Computed values

formula & symmetry & theory & remark & result & observed \\
\hline
FeNi9Ga2 & P4/mmm & DFT-r2SCAN & - & maximum on-site magnetic moment 3.19 μ_B; μ0M 0.64 T; abs(P(EF)) 47 %; lowest energy among non-FM spin configurations, referenced to FM 14 meV per magnetic atom & - \\
monoclinic Y5Zn2 & C2/c & DFT-r2SCAN & the magnetic order is undecided & maximum on-site magnetic moment 0.06 μ_B; μ0M 0.03 T; abs(P(EF)) 36 %; lowest energy among non-FM spin configurations, referenced to FM 1 meV per magnetic atom & - \\
triclinic Li3MnCr2O6 & P-1 & r2SCAN+U & - & maximum on-site magnetic moment 3.32 μ_B; μ0M 0.00 T; lowest energy among non-FM spin configurations, referenced to FM -45 meV per magnetic atom & - \\
tetragonal FeNi4 & I4/m & DFT-r2SCAN & - & maximum on-site magnetic moment 3.09 μ_B; μ0M 1.27 T; abs(P(EF)) 72 %; lowest energy among non-FM spin configurations, referenced to FM 70 meV per magnetic atom & FeNi4 (cubic, Fm-3m): saturation magnetisation 1 T (298 K) \\
MnNi6Al & P4/mmm & DFT-r2SCAN & - & maximum on-site magnetic moment 3.51 μ_B; μ0M 0.84 T; abs(P(EF)) 25 %; lowest energy among non-FM spin configurations, referenced to FM 40 meV per magnetic atom & MnNi6Al (alloy, Pm-3m): saturation moment per atom 0.4662 μB (vibrating sample magnetometer down to 4.2 K) \\
rhombohedral Mn5Co2 & R-3m & DFT-r2SCAN & - & maximum on-site magnetic moment 3.48 μ_B; μ0M 0.00 T; abs(P(EF)) 0.00 % & - \\
triclinic Cs8Cu16V7MoSe32 & P1 & r2SCAN+rVV10 & the magnetic order is undecided & maximum on-site magnetic moment 0.56 μ_B; μ0M 0.01 T; lowest energy among non-FM spin configurations, referenced to FM 0.0 meV per magnetic atom & - \\
monoclinic Be35MoSe36 & Cm & DFT-r2SCAN & the magnetic order is undecided & maximum on-site magnetic moment 1.30 μ_B; μ0M 0.02 T; lowest energy among non-FM spin configurations, referenced to FM 0.0 meV per magnetic atom & - \\
cubic BiCu3Ni4O12 & Im-3 & DFT-r2SCAN & - & maximum on-site magnetic moment 0.92 μ_B; μ0M 0.25 T; abs(P(EF)) 100 %; lowest energy among non-FM spin configurations, referenced to FM 19 meV per magnetic atom & - \\
1T-chromium ditelluride & - & r2SCAN+D3 & the magnetic order is undecided & maximum on-site magnetic moment 2.95 μ_B; μ0M 0.39 T; abs(P(EF)) 29 %; lowest energy among non-FM spin configurations, referenced to FM 3 meV per magnetic atom & saturation moment per atom 0.5667 μB \\
orthorhombic CeNp3O8 & Cmmm & DFT-r2SCAN & - & maximum on-site magnetic moment 2.66 μ_B; μ0M 0.66 T; lowest energy among non-FM spin configurations, referenced to FM 7 meV per magnetic atom & - \\
tetragonal Ti2Ta3Mo4 & I4/mmm & DFT-r2SCAN & the magnetic order is undecided & maximum on-site magnetic moment 0.32 μ_B; μ0M 0.06 T; abs(P(EF)) 7 %; lowest energy among non-FM spin configurations, referenced to FM 0.0 meV per magnetic atom & - \\